Computed values

Formula, Space group, Method, Bulk modulus K [GPa], experiment
chalcopyrite SnZnAs2, "I-42d, tetragonal", vdW-DF-cx, 59, -
zinc-blende AlP, F-43m, "PET-OMAD, Reuss's bound at 300 K, on a structure that the potential relaxed and DFT didn't", 82, bulk modulus 95 GPa
delafossite CrPdO2, -, "optB88-vdW, Reuss's bound, as under hydrostatic pressure", 160, -
211 MAX phase AlTa2C, -, r2SCAN+D4, 211, bulk modulus 251 GPa (by compression in a diamond-anvil cell)
RhCeAs, "Pnma, orthorhombic", optB86b-vdW, 106, "bulk modulus 70 GPa (250 K, synchrotron powder XRD in a diamond anvil cell to 2.5 GPa)"
AlB2-type MgB2, P6/mmm, HSE06+D3, 163, "bulk modulus 155 GPa (hexagonal MgB2 (AlB2 type), powder, 300 K, synchrotron x-ray diffraction in diamond anvil cell)"
KCl, -, HSEsol, 19, bulk modulus 19.7 GPa (4.2 K)
Os, P63/mmc, rVV10, 376, bulk modulus 373 GPa (hcp)